Simulation summary

GGA-PBEsol run on ZnLiN (F-43m, cubic), -1.5% isotropic strain within the (111) plane finished: calculated energy gap = 0.74 eV [measured: unstrained ZnLiN (F-43m): band gap 1.98 eV (photoacoustic spectroscopy)]
GGA-PBE run on altaite (PbTe), +1% isotropic strain within the (001) plane finished: calculated energy gap = 0.83 eV [measured: unstrained PbTe (rock salt, Fm-3m): band gap 0.31 eV (300 K)]
PBEsol+D3(BJ) run on AlBPSb (P3m1), at 6 GPa finished: calculated energy gap = 0.53 eV
HSE run on w-BN finished: calculated energy gap = 6.69 eV [measured: BN (hexagonal layered, P63/mmc): band gap 6.08 eV (two-photon excitation spectroscopy)]
GGA-PBEsol run on rock salt LiCl (Fm-3m, cubic) finished: calculated energy gap = 6.37 eV [measured: band gap 9.5 eV (approximate, exciton absorption not clearly separated, optical absorption)]
PBE0@PBE run on Al2PSb (P-4m2, tetragonal), under 2 GPa finished: calculated energy gap = 1.77 eV
r²SCAN run on NbTaC (P3m1, trigonal) finished: calculated energy gap = 0.00 eV
LAK run on zinc-blende GaP (F-43m) finished: calculated energy gap = 2.30 eV [measured: band gap 2.26 eV (300 K)]
PBEsol+SOC run on rock-salt HfC (Fm-3m) finished: calculated energy gap = 0.00 eV
GW (G0W0 from PBE) run on Al2AsP (P-4m2, tetragonal) finished: calculated energy gap = 1.83 eV
PBE0 run on zinc blende GaAs finished: calculated energy gap = 1.93 eV [measured: band gap 1.5 eV (zincblende)]
GW (G0W0 from PBE) run on antifluorite Na2O, uniaxial [001] strain of -2% finished: calculated energy gap = 3.72 eV